Calculated properties

| compound | space group | system | theory | remark | result | measured |
|---|---|---|---|---|---|---|
| zinc-blende CdSe | F-43m | +1% biaxial strain in the (110) plane | PET-MAD-S 1.6 (machine-learned potential) | - | cell volume per atom 29.1 Å³ per atom | unstrained CdSe (P63mc): volume = 28.05 Å³/atom (diffraction) |
| rutile GeO2 | - | -1% strain applied along the [001] axis | Hartree-Fock | - | calculated energy band gap 13.68 eV | unstrained GeO2 (rutile, P42/mnm): band gap = 4.68 eV (10 K, optical absorption) |
| LiInS2 | No. 141 | - | SevenNet-l3i5 (machine-learned potential) | - | cell volume per atom 19.4 Å³ per atom | LiInS2 (Pna21): volume = 22.43 Å³/atom (diffraction) |
| AlSb | F-43m | +2.25% shear strain between [110] and [001] | optB88-vdW | - | strain energy Es 1.813 meV per atom; shear stress τ 0.854 GPa | - |
| ScAs3Te6 | No. 160 | - | vdW-DF-cx | - | cell volume per atom 27.7 Å³ per atom | - |
| TiTa2Ru5Al2 | No. 123 | - | LDA | - | cell volume per atom 14.1 Å³ per atom | - |
| palmierite-type Ba3Nb2O8 | No. 166 | biaxially strained by -2% in the (10-10) plane | PBEsol | - | lowest Γ-point phonon frequency excluding acoustic modes (imaginary reported as negative) -63.30 cm-1; ⟨ε∞⟩ 3.925; mean long-wavelength refractive index 1.981 | - |
| orthorhombic NiGe | No. 62 | +1% strain applied along the [001] axis | r2SCAN | without LO-TO splitting | highest phonon wavenumber at q = 0 (without LO–TO splitting) 278 cm-1 | - |
| K2SnNbO6 | No. 225 | - | rSCAN | - | mean density of states in a window of roughly ±0.2 eV centred on EF 0.503 states/eV per atom | - |
| Ra2SrCaBr8 | No. 12 | +2% strain applied along the [010] axis | PBEsol | - | ⟨ε∞⟩ 3.454; mean long-wavelength refractive index 1.859 | - |
| PdNiO2 | No. 166 | biaxially strained by +1% in the (0001) plane | HSE06 | - | lowest Γ-point phonon frequency excluding acoustic modes (imaginary reported as negative) -418.1 cm-1 | - |
| Cs2SnCl4Br2 | I4/mmm | - | r²SCAN+D3(BJ) | doubtful: it includes the strain energy of another functional's geometry | ΔHf -1.79 eV per atom | - |
| WMo2VC4 | Pmm2 | - | r2SCAN | - | electron-phonon resistivity at 300 K 28.6 μΩ cm | - |
| zircon-type LuPO4 | I41/amd | at 16 GPa | BEEF-vdW | - | calculated energy band gap 6.76 eV | LuPO4 (I41/amd) at ambient pressure: band gap = 8.27 eV (approximate) |
| CdZnSeTe | P3m1 | -1.5% biaxial strain in the (0001) plane | PBEsol | without LO-TO splitting | highest phonon wavenumber at q = 0 (without LO–TO splitting) 222 cm-1 | - |
| Sr2IrPtGe6 | No. 38 | - | r²SCAN+SOC | - | cell volume per atom 20.4 Å³ per atom | - |